Compound & Symmetry & Case & Theory & Remark & Volume per atom [Å³ per atom] & lab value \\
\hline
Pt$_2$NiAl$_3$ & No. 115 & under an applied pressure of 12 GPa & EAM (force field) & - & 15.0 & - \\
Hf$_2$Pt$_3$Ru$_3$ & No. 47 & - & MACE-MPA-0 (machine-learned potential) & - & 15.8 & - \\
Sn5Ge6C & P3m1 & - & MS-PBEl & - & 26.4 & - \\
BeMg$_3$SeTe$_3$ & No. 38 & - & DFT (r2SCAN) & - & 28.9 & - \\
NaBaTiBiO6 & F-43m, cubic & +0.5% biaxial strain in the (001) plane & SCAN+rVV10 & - & 13.3 & - \\
Ta5VAu2 & P-4m2 & - & DFT (r2SCAN) & - & 17.3 & - \\
Zn$_7$MgSe$_7$Te & No. 156 & - & DFT (r2SCAN) & - & 23.9 & - \\
Cu$_{12}$Zn$_3$Sn & No. 123 & under an applied pressure of 4 GPa & DFT (r2SCAN) & - & 12.2 & - \\
In5GaN4Sb2 & Pmm2 & - & DFT (r2SCAN) & - & 20.1 & - \\
CoV$_3$P$_4$ & No. 6 & - & DFT (r2SCAN) & - & 12.9 & - \\
Re$_4$S$_2$Se$_5$Te & No. 156 & - & rev-vdW-DF2 & - & 20.0 & - \\
WAs & No. 63 & -1.5% (001) biaxial strain & DFT (r2SCAN) & - & 15.6 & - \\
IrSn & No. 14 & - & PET-OMat-S (machine-learned potential) & - & 18.1 & IrSn (P63/mmc): volume = 19.05 Å³/atom (diffraction) \\
PrMnTiSn2 & I-4m2 & - & MACE-MPA-0 (machine-learned potential) & - & 23.1 & - \\
HfNi3 & Pmmn & - & hybrid DFT (HSE06) & - & 12.7 & - \\
copper(I) phosphide & No. 221 & - & r²SCAN+D3(BJ) & - & 20.1 & Cu3P (P63cm): volume = 12.61 Å³/atom (diffraction) \\
Ca$_8$Co & No. 225 & - & SG4 & - & 37.0 & - \\
C$_5$H$_7$N$_3$O$_3$ & No. 14 & - & SevenNet-0+D3(BJ) (machine-learned potential) & - & 9.1 & volume = 9.42 Å³/atom (90 K, diffraction) \\
CuHg$_2$GaSe$_3$S & No. 9 & - & DFT (PBEsol) & - & 24.2 & - \\
ZnGa3 & P4/mmm & +1% uniaxial strain along [110] & DFT (PBEsol) & - & 16.8 & - \\
lead selenide & No. 221 & under an applied pressure of 2 GPa & MS-B86bl & - & 25.6 & PbSe (Fm-3m) at ambient pressure: volume = 28.45 Å³/atom (120 K, diffraction) \\
W3Mo3Ni2 & P4mm & - & MACE-MPA-0 (machine-learned potential) & - & 14.6 & - \\
CdHg4Se3STe & C2221 & +1% biaxial strain in the (010) plane & PET-MAD-S 1.6 (machine-learned potential) & - & 30.0 & - \\
cadmium aluminate & No. 74 & +3% (001) biaxial strain & MACE-MPA-0 (machine-learned potential) & - & 11.3 & - \\
tantalum arsenide & No. 225 & - & DFT (PBEsol) & - & 17.6 & - \\
tetragonal yttrium dicarbide & No. 139 & under uniaxial strain of -2% in the [110] direction & DFT (r2SCAN) & - & 13.7 & unstrained YC2 (I4/mmm): volume = 13.95 Å³/atom (diffraction) \\
Ti$_2$Ni$_4$AlGa & No. 123 & - & DFT (PBEsol) & - & 12.5 & - \\
palladium silicide & No. 194 & - & DFT (r2SCAN) & - & 14.2 & Pd2Si (P-62m): volume = 13.94 Å³/atom (diffraction) \\
CrFe$_2$Ni$_5$ & No. 139 & - & DFT (r2SCAN) & doubtful: it relaxed to a cell whose proportions differ from the given one's by over 8% & 11.4 & - \\
SrPtGe$_2$ & No. 166 & - & r²SCAN+rVV10 & - & 21.6 & - \\
GaBiSe$_2$Te & No. 156 & -0.8% (0001) biaxial strain & rev-vdW-DF2 & - & 26.8 & - \\
Pb2MgSi2O7 & P-421m & - & TM & - & 14.1 & - \\